DFT (PBEsol) gives rhombohedral PtCu3 (R-3m) (at the lattice parameters of CoCu3) a density of states within about 0.2 eV of the Fermi level of 0.296 states/eV per atom, a mean Fermi velocity of 9.420 10⁵ m/s, a Drude plasma energy (mean over directions) of 8.107 eV, a Drude plasma energy (in the basal plane) of 8.624 eV, a Drude plasma energy (along c) of 6.960 eV and a resistivity times mean free path, ρλ (mean over directions) of 7.349 10⁻¹⁶ Ω m².

rev-vdW-DF2 gives tetragonal MgSn5O6 (P4mm) a hole mass (harmonic mean over directions) of 1.343 m_e.

DFT (r2SCAN) gives cubic Ca6SiGeN2 (Fm-3m) an energy of formation of -0.81 eV/atom.

PBE+D3(BJ) gives orthorhombic Zr3NbSe8 (Pmm2) an energy of formation of -1.04 eV/atom.

DFT (PBEsol) predicts that InAlN2 (P3m1) (+2% biaxial strain in the (10-10) plane, other dimensions held) has a mean distance to the nearest neighbour of 1.976 Å, a shortest distance from N to its first shell of neighbours of 1.894 Å and a longest distance from N to its first shell of neighbours of 2.217 Å.

SCAN gives low-cristobalite AlPO4 (C2221) (remark: doubtful: it includes the strain energy of another functional's geometry) an energy relative to the P3121 structure of 7.85 meV/atom.

DFT (PBE) gives rhombohedral ordered Sn0.25Si0.25Ge0.5 (R3m) ((10-10)-plane biaxial strain: +2%) a density of states within about 0.2 eV of the Fermi level of 0.060 states/eV per atom.

DFT (PBEsol) predicts that monoclinic HfNiGeSi (Pm) ((001)-plane biaxial strain: +1.2%) (remark: doubtful) has an energy relative to the unstrained cell of 2.402 meV/atom.

rev-vdW-DF2 gives rhombohedral arsenic triiodide (R-3) (at p = 2 GPa) a mean electron mass of 0.35 m_e.

DFT (LDA) gives rhombohedral MgFeO3 (R-3) (uniaxially strained by +1% along [0001]) a density of states within about 0.2 eV of the Fermi level of 0.557 states/eV per atom, a spin polarisation near the Fermi level of -99.99 % and a largest spin moment on one atom of 1.659 μB.

DFT (PBEsol) predicts that cubic Ba2OsAlS6 (Fm-3m) (remark: without LO-TO splitting) has a top optical phonon of 446 cm-1.

DFT (PBEsol) gives rhombohedral NiFe (R-3m) (uniaxially strained by +2% along [11-20]) a volume of 10.8 Å³/atom. In experiments on unstrained NiFe (P4/mmm), the volume is 11.49 Å³/atom (diffraction).